DFT-LDA run on MoMg3P4 (space group Pmn2_1), under uniaxial strain of -1% in the [100] direction finished: computed energy band gap = 0.67 eV
PBEsol+DMFT run on Ag3V (space group Pm-3m), fixed VPd3 cell finished: computed energy band gap = 0.00 eV
GGA-PBEsol run on Sn2LiAgBr6 (space group R3) finished: computed energy band gap = 2.39 eV
r²SCAN run on ScKS2 (space group P-3m1) finished: computed energy band gap = 2.19 eV
r²SCAN run on strontium tin oxide (SrSnO3) (space group Cmcm) finished: computed energy band gap = 3.13 eV [measured: SrSnO3 (Pnma): band gap 3.9 eV (powder, 295 K, UV-Vis-NIR reflectance)]
HSE03 run on Al2In3As4Sb (space group R3m), fixed Ga3Al2As4Sb cell finished: computed energy band gap = 0.28 eV
HSE run on PdNiAuIn (space group Pmmm) finished: computed energy band gap = 0.00 eV
DD-RSH-CAM run on Al3AsSb2 (space group I-4m2) finished: computed energy band gap = 1.53 eV
GGA-PBEsol run on GaZn2Ag (space group R3m), under +2.25% shear between [1-100] and [11-20] finished: computed energy band gap = 0.00 eV
TM run on WNbTi2N2 (space group P4mm) finished: computed energy band gap = 0.00 eV
HSE run on ZnBeS2 (space group P-4m2), under uniaxial strain of +3% in the [001] direction finished: computed energy band gap = 4.02 eV
HSE run on beta-strontium carbodiimide (space group R-3m), under 6 GPa pressure finished: computed energy band gap = 4.60 eV